hexagonal Ti5C2N3 (P-6m2) by hybrid DFT (HSE06) → calculated energy band gap 0.00 eV
trigonal ordered In0.25Al0.75N (P3m1) by DFT (r2SCAN) → theoretical density 4.497 g/cm³, average nearest-neighbor distance 1.909 Å, unit-cell parameter a 3.203 Å, lattice parameter c 10.46 Å, average In-site bond length (4 nearest neighbors) 2.099 Å
cubic LiTaF6 (lithium hexafluorotantalate) (Fm-3m), lattice parameters set to LiVF6 values by mTASK → calculated E_g (direct) 8.194 eV
triclinic RbTaOIBr3 (P1) by HSE06+D3(BJ) → calculated energy band gap 2.25 eV
cubic Fe3Si (triiron silicide) (Fm-3m), [001] axis strained uniaxially by -1.6% by LDA (VWN) → density of states within about 0.2 eV of the Fermi energy 0.930 states/eV per atom, mean magnitude of the group velocity on the Fermi surface 2.150 10⁵ m/s, spin polarisation in the vicinity of the Fermi level 3.68 %, maximum spin magnetic moment on a single atom 2.487 μ_B; vs experiment: unstrained Fe3Si (Fm-3m): ordered moment 2.2 μB (for Fe, the larger of two, with eight Fe neighbours)
hexagonal NiSn (P6_3/mmc) by SCAN → V/N 16.8 A^3/atom; vs experiment: volume 18.18 Å³/atom (diffraction)
rhombohedral Hg2Zn3S3Te2 (R3m), lattice parameters set to Cd2Zn3S3Te2 values by DFT (r2SCAN) (remark: without LO-TO splitting) → highest phonon wavenumber at q = 0 (without LO–TO splitting) 325 cm⁻¹
orthorhombic TiRu2PtAl2 (Cmmm) by optPBE-vdW → Hill shear modulus 103.8 GPa, Young's modulus (Voigt–Reuss–Hill average) 265.7 GPa, Poisson's ratio (Voigt–Reuss–Hill average) 0.280, longitudinal sound velocity v_l (polycrystalline) 5.927 km/s, polycrystalline shear wave velocity 3.278 km/s, θ_D from the mean sound velocity 448.0 K
rhombohedral Cd2AlIn3O8 (R-3m) by hybrid DFT (HSE06) → bulk modulus 154 GPa
CsCl-type cobalt monosilicide, [001] axis strained uniaxially by +1% by MS0 → density of states within about 0.2 eV of the Fermi energy 0.127 states/eV per atom, spin polarisation in the vicinity of the Fermi level 42.29 %, maximum spin magnetic moment on a single atom 0.964 μ_B, elastic strain energy 0.830 meV/atom, longitudinal stress in uniaxial tension (+) or compression (−) 2.438 GPa
tetragonal MgNa2SnTe4 (I-4), lattice parameters set to MgAg2SnTe4 values by HISS+SOC → calculated E_g (direct) 2.609 eV
orthorhombic Ta2WTi3 (Amm2) by PET-MAD-S 1.6 (machine-learned potential) (remark: without LO-TO splitting) → highest phonon wavenumber at q = 0 (without LO–TO splitting) 226 cm⁻¹
tetragonal TbSCl (P4/nmm) by DFT (r2SCAN) → formation enthalpy -2.29 eV atom⁻¹
tetragonal VRh2Ni (P4/mmm), lattice parameters set to TiRh2Ni values by WC → density of states within about 0.2 eV of the Fermi energy 1.029 states/eV per atom, mean magnitude of the group velocity on the Fermi surface 2.539 10⁵ m/s, maximum spin magnetic moment on a single atom 0.000 μ_B
tetragonal In3Ga2AlP6 (P-4m2) by PET-OMat-S (machine-learned potential) → bulk modulus 68 GPa
Ta2MoN3 (R32), +2% uniaxial strain along [0001] by HISS → density of states within about 0.2 eV of the Fermi energy 0.319 states/eV per atom, elastic strain energy 10.16 meV/atom, longitudinal stress in uniaxial tension (+) or compression (−) 15.41 GPa